DFT results

tetragonal MnRb2Cl5 (P4/mmm, No. 123), transition: Néel by PBE force theorem, mean field -> MFA Néel temperature from force-theorem Jij 421 K
trigonal Y2PH3 (P-3m1, No. 164) by r2SCANh -> ΔHf -1.11 eV/atom
β-tin monoselenide (Cmcm, No. 63) by vdW-DF-cx -> net spin moment 0.00 μ_B/atom
orthorhombic Bi2PbO4Br2 (Cmce, No. 64) by r2SCAN+rVV10 -> net spin moment 0.00 μ_B/atom
cubic HgPdCa2 (Fm-3m, No. 225) by GGA-PBE -> D_calc 6.50 g/cm^3, formation energy ΔEcp relative to the most competing phases 47 meV/atom, cohesive energy (E_coh) 2.50 eV/atom, N(EF) 0.75 per eV per atom
monoclinic Cs3Si2O8H5 (Cm, No. 8) by r²SCAN -> atomic volume 15.7 Å³/atom
hexagonal Ga2Pd3Ba (P6/mmm, No. 191) by r²SCAN -> D_calc 8.56 g/cm^3, formation energy ΔEcp relative to the most competing phases -69 meV/atom, cohesive energy (E_coh) 4.11 eV/atom, N(EF) 0.22 per eV per atom
CsCr2OS2 (Pmma), double counting: fixed, kelvin: 600 by PBEsol+DMFT at 600 K with a fixed double counting -> percentage of magnetic-ion-derived states at the poorer edge of the DMFT gap Eg, reported as 0 if Eg is zero or set by a wide band 0.0 %
orthorhombic MnC3S (Pmm2, No. 25) by r2SCAN+rVV10 -> D_calc 2.83 g/cm^3, formation energy ΔEcp relative to the most competing phases 70 meV/atom, cohesive energy (E_coh) 6.30 eV/atom, N(EF) 0.00 per eV per atom
monoclinic Tc2VO8 (C2/m, No. 12) by HSE -> calculated smallest direct gap 1.01 eV
triclinic Co5Li10I24 (P-1, No. 2) by r2SCAN+rVV10 (remark: the magnetic order is undecided) -> net spin moment 0.08 μ_B/atom
PbWO4 (I41/amd) by r²SCAN -> atomic volume 17.4 Å³/atom [measured: PbWO4 (I41/a): volume = 15.04 Å³/atom (290 K, diffraction)]
tetragonal ordered Cs0.5Rb0.5Au (I-42d, No. 122) by GGA-PBE -> ΔHf -0.19 eV/atom
Li2SnO3 (C2/m) by r²SCAN -> D_calc 5.03 g/cm^3, cohesive energy (E_coh) 4.55 eV/atom [measured: Li2SnO3 (β, C2/c): density = 4.98 g/cm³ (single crystal, X-ray density, X-ray diffraction)]
monoclinic FeRuP2O8 (C2/m, No. 12) by r2SCAN+U -> atomic volume 11.3 Å³/atom
tetragonal zinc aluminum telluride (I-4, No. 82), start: r²SCAN by GW (G0W0@r2SCAN) -> calculated energy band gap 2.99 eV
cubic Al3ZnLiP4 (P-43m, No. 215) by DD-RSH-CAM with spin-orbit coupling -> calculated energy band gap 2.33 eV
orthorhombic IrNi2W (Cmcm, No. 63) by r²SCAN -> incompressibility 298 GPa
tetragonal silicon diarsenide (P-421m, No. 113) by r2SCAN+rVV10 -> ΔHf -0.07 eV/atom [measured: SiAs2 (Pbam): formation enthalpy = -11.1 kJ/mol (298 K, direct synthesis drop calorimetry)]
K4CoNiP4 (C2/m) by r2SCAN+rVV10 -> atomic volume 23.9 Å³/atom
ErSF (P4/nmm) by r²SCAN (remark: 4f levels left out) -> calculated energy band gap 1.76 eV
cubic perovskite cesium cadmium fluoride (Pm-3m, No. 221), start: r²SCAN by G0W0@r2SCAN -> lowest direct Eg^QP (G0W0 from r2SCAN) 8.44 eV, difference between the direct and fundamental band gaps (G0W0 from r2SCAN) 1.46 eV
orthorhombic molybdenum(VI) dichloride dioxide (Fmm2, No. 42) by vdW-DF3-opt2 -> calculated minimum vertical gap of the isolated monolayer minus its band gap 0.10 eV, monolayer ionization potential 8.23 eV, ΔE_vac across an isolated layer 0.00 eV, calculated bandgap difference ΔEg (isolated layer minus bulk crystal) 0.31 eV, areal magnetization of an isolated monolayer 0 μB per nm²
tetragonal CuRu2Zr6 (I4/mcm, No. 140), spin polarization neglected by r²SCAN -> atomic volume 19.6 Å³/atom